Calculated properties

r²SCAN gives rhombohedral MgGaF<sub>3</sub> (#160) a volume of 13 Å³ per atom.
r²SCAN predicts that monoclinic Ba<sub>2</sub>GdAlO<sub>5</sub> (#11) has a volume of 16 Å³ per atom.
r²SCAN gives ε-Ag3Sn (Pmmn) a volume of 19 Å³ per atom. Measurements on it find a volume of 18.49 Å³/atom (diffraction).
r²SCAN predicts that cubic spinel Zn2GeO4 (Fd-3m) has a volume of 10 Å³ per atom. Experiment gives Zn2GeO4 (R-3) a volume of 13.41 Å³/atom (diffraction).
r²SCAN predicts that MnP-type tungsten phosphide (spin polarization neglected) has a volume of 15 Å³ per atom. As measured, WP (Pnma) has a volume of 14.39 Å³/atom (diffraction).
r²SCAN gives tetragonal ZrGaSb (#129) a volume of 22 Å³ per atom.
r²SCAN predicts that tetragonal Na<sub>4</sub>Pt<sub>2</sub>B (#139) has a volume of 27 Å³ per atom.
r²SCAN gives monoclinic BeB<sub>10</sub>C<sub>4</sub> (#5) a volume of 7 Å³ per atom.
r²SCAN gives rhombohedral Pr<sub>5</sub>Fe<sub>2</sub>B<sub>6</sub> (#166) a volume of 17 Å³ per atom.
r²SCAN+rVV10 predicts that orthorhombic Tl<sub>2</sub>MgS<sub>2</sub> (#72) has a volume of 27 Å³ per atom.
r²SCAN gives orthorhombic SrSn (#63) a volume of 35 Å³ per atom. In experiments on SrSn (Cmcm), the volume is 33.92 Å³/atom (diffraction).
r²SCAN predicts that cubic Y<sub>2</sub>Ni<sub>2</sub>O<sub>7</sub> (#227) has a volume of 11 Å³ per atom.
r²SCAN gives hexagonal LaRhIn (#189) a volume of 23 Å³ per atom.
r²SCAN predicts that tetragonal Ca<sub>26</sub>AgS<sub>27</sub> (#139) has a volume of 23 Å³ per atom.
PBE gives cubic Pt<sub>2</sub>CuGa (#225) a volume of 14 Å³ per atom.
r²SCAN+rVV10 predicts that tetragonal ZrAsS (#129) has a volume of 18 Å³ per atom.
r²SCAN gives tetragonal AuAlS<sub>2</sub> (#122) a volume of 21 Å³ per atom.
optB86b-vdW predicts that CuPt-ordered Ga2AsP (R3m) has a volume of 22 Å³ per atom.
r²SCAN gives tetragonal MgPtAl (#129) a volume of 17 Å³ per atom.
r²SCAN predicts that monoclinic Ag<sub>2</sub>Au<sub>3</sub>S<sub>5</sub> (#12) has a volume of 23 Å³ per atom.
r²SCAN predicts that orthorhombic Ir<sub>2</sub>Si (#62) has a volume of 13 Å³ per atom.
r²SCAN predicts that BaTh₃Cu₂Ge₄ (R3̄m, no. 166) has a volume of 25 Å³ per atom.
r²SCAN predicts that tetragonal V<sub>2</sub>Si (#97) has a volume of 13 Å³ per atom.
r²SCAN gives monoclinic K<sub>4</sub>NO<sub>4</sub>(NO<sub>3</sub>) (#8) a volume of 15 Å³ per atom.
r²SCAN predicts that trigonal YAl<sub>2</sub>Si<sub>2</sub> (#164) has a volume of 20 Å³ per atom. When it is measured, the volume is 20.06 Å³/atom (diffraction).
PBE gives L10 VPt a volume of 14 Å³ per atom. When it is measured, the volume is 14.08 Å³/atom (diffraction).
r²SCAN gives Sr2FeH6 (Fm-3m) a volume of 11 Å³ per atom.
r²SCAN predicts that orthorhombic RbCu<sub>5</sub>S<sub>3</sub> (#39) (spin polarization neglected) has a volume of 17 Å³ per atom.
PBE gives monoclinic YNbN<sub>2</sub> (#8) a volume of 12 Å³ per atom.
r²SCAN predicts that orthorhombic HoOsSi (#62) has a volume of 18 Å³ per atom.
r²SCAN predicts that tetragonal La<sub>2</sub>Sc<sub>2</sub>Ru<sub>3</sub>H<sub>2</sub> (#139) has a volume of 18 Å³ per atom.
r²SCAN gives Pr2Co2Si2I (I4/mmm) a volume of 22 Å³ per atom.